Computed values

Task: estimate the DFT-r2SCAN result for TiMo2Ge6 (space group C222).
Answer: mean atomic volume 15.3 A^3/atom

Task: estimate the DFT-PBEsol result for Cu5Sb (space group C2/m).
Answer: mean atomic volume 13.2 A^3/atom

Q: What does DFT-r2SCAN give for NbWNi2Ge2 (space group Pmn21)?
A: The mean atomic volume is 13.7 A^3/atom.

Task: estimate the SevenNet-l3i5 (machine-learned potential) result for ordered Hf1.5Zr0.5Ni2GaSb (space group C2).
Answer: mean atomic volume 18.4 A^3/atom

Task: estimate the PET-OMat-S (machine-learned potential) result for NbMo3Co4Si4 (space group Pm).
Answer: mean atomic volume 12.8 A^3/atom

Q: What does EAM (force field) give for TaPd (space group P4/nmm) (remark: doubtful: it relaxed to a cell whose proportions differ from the given one's by over 8%)?
A: The mean atomic volume is 17.1 A^3/atom.

Task: estimate the r2SCAN+SOC result for SrCa3Pt2Pd (space group R3m).
Answer: mean atomic volume 24.9 A^3/atom

Task: estimate the DFT-PBEsol result for Y4Co3NiSn2 (space group Cm).
Answer: mean atomic volume 19.6 A^3/atom

Task: estimate the DFT-PBEsol result for BiSbGe2O7 (space group C2).
Answer: mean atomic volume 14.2 A^3/atom

Task: estimate the r2SCAN+D3(BJ) result for SiSe (silicon monoselenide) (space group Cmc21).
Answer: mean atomic volume 24.3 A^3/atom

Q: What does DFT-PBEsol give for InGa3Al2As6 (space group C2)?
A: The mean atomic volume is 23.5 A^3/atom.

Q: What does SevenNet-l3i5 (machine-learned potential) give for HfTi2O (space group Cmmm)?
A: The mean atomic volume is 14.7 A^3/atom.

Q: What does PET-MAD-S 1.6 (machine-learned potential) give for ordered AgSn1.5Si0.5As3 (space group P1)?
A: The mean atomic volume is 26.4 A^3/atom.

Experiment gives ZnSe (F-43m) a volume of 22.76 Å³/atom (diffraction).
Q: What does vdW-DF2 give for ZnSe (zinc selenide) (space group Cmc21)?
A: The mean atomic volume is 25.7 A^3/atom.

Task: estimate the DFT-HSE06 result for Cs2CuBrCl6 (space group I4/mmm).
Answer: mean atomic volume 32.6 A^3/atom

Q: What does PET-OMAD-S (machine-learned potential) give for Sc6RuTe2 (space group P-62m)?
A: The mean atomic volume is 21.2 A^3/atom.

Q: What does DFT-HSE06 give for CsKO8BrCl (space group R3m)?
A: The mean atomic volume is 18.7 A^3/atom.

Task: estimate the DFT-PBEsol result for LuY2FeCo8 (space group R3m).
Answer: mean atomic volume 13.7 A^3/atom

Task: estimate the DFT-PBEsol result for Ag2CdSiTe4 (space group Fmm2).
Answer: mean atomic volume 30.6 A^3/atom

Task: estimate the vdW-DF2 result for SrMgAlSi3 (space group P3m1).
Answer: mean atomic volume 21.8 A^3/atom

Task: estimate the PET-OMat-S (machine-learned potential) result for FeRu3CoNi2 (space group Amm2).
Answer: mean atomic volume 12.1 A^3/atom

Task: estimate the rev-vdW-DF2 result for SnSSe (space group P63mc).
Answer: mean atomic volume 24.8 A^3/atom

Task: estimate the vdW-DF2 result for RbTe (space group P-62m).
Answer: mean atomic volume 50.9 A^3/atom

Q: What does PET-OMat-S (machine-learned potential) give for ordered HgS0.6Se0.4 (space group C2)?
A: The mean atomic volume is 28.5 A^3/atom.

Q: What does DFT-PBEsol give for Ti3MoC2N2 (space group C2)?
A: The mean atomic volume is 9.7 A^3/atom.

Task: estimate the DFT (LDA) result for Co2NiAl (space group I-4m2).
Answer: mean atomic volume 10.6 A^3/atom

Task: estimate the DFT-r2SCAN result for LaFeF6 (space group Fm-3m).
Answer: mean atomic volume 19.4 A^3/atom

Task: estimate the DFT (LDA) result for Rb2ZrBr5Cl (space group I4mm).
Answer: mean atomic volume 29.5 A^3/atom

Task: estimate the DFT-PBEsol result for Au6Ag5In (space group Immm).
Answer: mean atomic volume 17.1 A^3/atom

Q: What does GAM give for ordered In0.75Ga0.25P0.5Sb0.5 (space group Amm2)?
A: The mean atomic volume is 30.5 A^3/atom.

Task: estimate the DFT-r2SCAN result for Nb2S (space group C2/m).
Answer: mean atomic volume 17.7 A^3/atom

Task: estimate the DFT-r2SCAN result for TiWCo4Ru2Al4 (space group Pmm2).
Answer: mean atomic volume 12.7 A^3/atom